PbSnO2Se (P4/mmm)
functional: SevenNet-l3i5 (machine-learned potential)
lowest zone-center optical phonon frequency (negative if imaginary): -157.1 1/cm

As2Sb2SeTe5 (Pm, no. 6)
functional: GGA-PBEsol
remark: doubtful: it includes the strain energy of another functional's geometry
E_f: -0.04 eV/atom

BaPbSn2O6 (P4/mmm, no. 123)
functional: MACE-MPA-0 (machine-learned potential)
volume per atom: 14.3 Å^3/atom

ScB6N7 (Fmm2, no. 42)
functional: PBE+D3(BJ)
electron effective mass m*: 0.72 mₑ

HfZrTiN3 (P3m1), +0.5% uniaxial strain along [0001]
functional: GGA-PBE
unit cell dimension a: 3.164 Å
lattice parameter c: 7.750 Å
mass density: 8.889 g/cm³
average nearest-neighbour interatomic distance: 2.213 Å
shortest center-to-vertex distance in the N coordination polyhedron: 2.162 Å
distance from N to its farthest first-shell neighbor: 2.311 Å

rhombohedral aluminum carbide (R-3m, no. 166), uniaxial [1-100] strain of +2.4%
functional: MACE-MPA-0 (machine-learned potential)
volume per atom: 11.8 Å^3/atom
experimental value: unstrained Al4C3 (R-3m): volume 11.42 Å³/atom (diffraction)

CaAl2TiO6 (P4/mmm, no. 123)
functional: SCAN
volume per atom: 9.5 Å^3/atom

Li2Be2CTe (P4mm)
functional: PW91
E_f: -0.10 eV/atom

Rb2O6BrCl (Cm)
functional: SevenNet-l3i5 (machine-learned potential)
remark: without LO-TO splitting
highest optical phonon frequency at Γ: 878 1/cm

GaAlAs2 (P3m1, no. 156), P3m1 ordering, 17% unlike pairs
functional: PBE0
calculated VBM–CBM gap: 2.39 eV

niobium phosphide (P6_3/mmc, no. 194)
functional: RPBE
remark: doubtful: it includes the strain energy of another functional's geometry
E_f: -0.77 eV/atom

Cu4InBi (P-6m2)
functional: PET-OMat-S (machine-learned potential)
lowest zone-center optical phonon frequency (negative if imaginary): -51.15 1/cm

RuFeTe2Se2 (P2/m), +1% biaxial strain in the (100) plane
functional: r²SCAN
remark: doubtful
volume per atom: 20.2 Å^3/atom

tungsten trioxide (P4/nmm, no. 129), uniaxial [110] strain of +3%, laterally clamped
functional: GGA-PBE
calculated VBM–CBM gap: 0.55 eV
experimental value: unstrained WO3 (phase not stated): band gap 2.7 eV (indirect, approximate)

Y6ScInN8 (C2/m, no. 12), +2% equibiaxial strain in (001), other strain components zero
functional: GGA-PBEsol
hole effective mass (harmonic mean over directions): 0.515 mₑ
energy relative to the unstrained structure: 13.70 meV per atom
average in-plane stress (tensile positive): 7.854 GPa

Sn2Ge3 (R-3m, no. 166), (0001) in-plane biaxial strain of +1.6%
functional: GGA-PBE
volume per atom: 29.5 Å^3/atom

SiGe (P-6m2, no. 187), (10-10) in-plane biaxial strain of -0.5%
functional: GGA-PBE
volume per atom: 21.9 Å^3/atom

SnSi3C4 (P3m1, no. 156), +3% equibiaxial strain in (0001), other strain components zero
functional: HSE06@PBE
calculated minimum direct band gap: 3.536 eV

MoAl (Cmmm)
functional: PET-OMAD-S (machine-learned potential)
volume per atom: 14.9 Å^3/atom

RbH (Fm-3m), on the lattice of CsH
functional: PBE0@PBE
calculated VBM–CBM gap: 4.58 eV
experimental value: unstrained RbH (Fm-3m): band gap 4.91 eV (powder, optical transmission)

BaAl2HfO6 (P4/mmm, no. 123)
functional: HSEsol
calculated VBM–CBM gap: 3.44 eV

wurtzite CdTe (P63mc)
functional: GW (G₀W₀@PBE)
calculated VBM–CBM gap: 1.22 eV
experimental value: CdTe (P63mc): band gap 1.47 eV (film, UV-Vis absorption)

HfZr2N3 (Immm, no. 71), (100) in-plane biaxial strain of +2%
functional: PET-OMat-S (machine-learned potential)
energy relative to the unstrained structure: 12.64 meV per atom
average in-plane stress (tensile positive): 8.397 GPa

LaYO3 (P3m1)
functional: LAK
remark: doubtful: it includes the strain energy of another functional's geometry
E_f: -3.81 eV/atom